Formula & Space group & System & Theory & Remark & Calculated direct band gap [eV] & expt. \\
\hline
Janus SSeSn & P3m1, no. 156 & - & HSE06 & - & 2.073 & - \\
SnGeS2 & Pmn21 & +1.5% shear strain between [001] and [010] & HSE06@PBE & - & 1.566 & - \\
GeSb2S4 & - & sheet, +0.5% biaxial strain in its plane & WC & doubtful: the gap is so narrow that the bands may be crossed or inverted & 0.364 & - \\
MgZn6O7 & Cm & +1.5% biaxial strain in the (001) plane, other dimensions held & RPBE & - & 1.194 & - \\
BiGeS₄Sb & R3m, no. 160 & +1% biaxial strain in the (0001) plane & LDA & - & 0.375 & - \\
Mg₂SeTe₃Zn₂ & Fmm2, no. 42 & -1.5% uniaxial strain along [100] & PBE & - & 1.479 & - \\
AlGaPAs & Pmc21 & at 0.5 GPa & HSE06@PBE & - & 2.024 & - \\
GaIn₃P₄ & P4̄m2, no. 115 & -1.6% biaxial strain in the (001) plane & HSE06@PBE & - & 1.352 & In0.75Ga0.25P (P63mc): band gap = 1.6 eV (nanostructure, 10 K, photoluminescence assigned to band-to-band emission) \\
AlGa₃P₄ & Amm2, no. 38 & at 1.5 GPa & HSE06@PBE & - & 2.257 & - \\
In3GaTe4 & - & sheet, +3% biaxial strain in its plane & GLLB-SC & - & 1.608 & - \\
LaNaO₆Sn₂ & P4/mmm, no. 123 & - & HSE06@PBE & - & 3.482 & - \\
K3Na2Cl5 & Immm & - & HSE06@PBE & - & 6.408 & - \\
zinc-blende GaP & F-43m & - & GW (G0W0 from PBE) & - & 2.449 & smallest direct gap = 2.78 eV (298 K, at zone centre) \\
Mo₃O₁₂W & - & two-dimensional structure & HSE06 & - & 1.991 & - \\
lead zirconate titanate 50/50 & Pmm2, no. 25 & - & HSEsol & - & 3.566 & - \\
MgO₆Zn₅ & Cm, no. 8 & -3% uniaxial strain along [100], other dimensions held & HSE06@PBE & - & 3.021 & - \\
O₆Pb₂SnTi & Fm3̄m, no. 225 & -1.5% biaxial strain in the (001) plane & r2SCAN0 & - & 5.233 & - \\
BaMgO₇Te₂ & Ama2, no. 40 & +3% uniaxial strain along [100] & HSE06@PBE & - & 3.693 & - \\
GaAl2As2P & Cm & +3.6% uniaxial strain along [100] & HSE06@PBE & - & 2.043 & - \\
Cl₆GeK₂Sn & Pm, no. 6 & +0.75% biaxial strain in the (100) plane & HSE06@PBE & - & 3.932 & - \\
cubic HfO2 & Fm-3m & - & HSE06@PBE & - & 5.495 & HfO2 (phase not stated): smallest direct gap = 5.9 eV \\
Ag5AsS4 & Cmc21 & - & PBEsol & - & 0.695 & - \\
Al₃N₈V₃ & P6̄, no. 174 & - & r2SCAN & doubtful: the gap is so narrow that the bands may be crossed or inverted & 0.589 & - \\
yttrium orthoniobate & P4̄m2, no. 115 & at 6 GPa & PBEsol & - & 2.136 & YNbO4 (monoclinic fergusonite, C2/c) at ambient pressure: band gap = 4.55 eV (powder, UV-vis diffuse reflectance) \\